NaIBr6 in P-1; hybrid DFT (HSE06); calculated E$_{gap}$ 2.28 eV
TlCu$_{2}$BiCl$_{6}$ in R$\bar{3}$; DFT (r2SCAN); calculated E$_{gap}$ 2.20 eV
TiSe$_{2}$ in R$\bar{3}$m, +2.4% biaxial strain in the (0001) plane, other dimensions held; HSE06+D3(BJ) (remark: doubtful); calculated E$_{gap}$ 0.28 eV; vs lab value: unstrained TiSe2 (1T, normal (undistorted) phase, P-3m1): band gap = 0.08 eV (single crystal, ARPES)
Cs$_{2}$NaZnF$_{6}$ in Fm$\bar{3}$m; DFT (r2SCAN); calculated E$_{gap}$ 0.00 eV
Mg$_{2}$Hg$_{3}$S$_{4}$Se in Imm2; hybrid DFT (HSE06); calculated E$_{gap}$ 1.52 eV
Ti$_{3}$STe$_{5}$ in P3m1, +3% biaxial strain in the (0001) plane, other dimensions held; r2SCAN+D3(BJ); calculated E$_{gap}$ 0.00 eV
NbPt$_{3}$ in Pm$\bar{3}$m; DFT (r2SCAN); calculated E$_{gap}$ 0.00 eV
TiNiZn$_{5}$ in P4/mmm, +1.6% biaxial strain in the (001) plane; MS1; calculated E$_{gap}$ 0.00 eV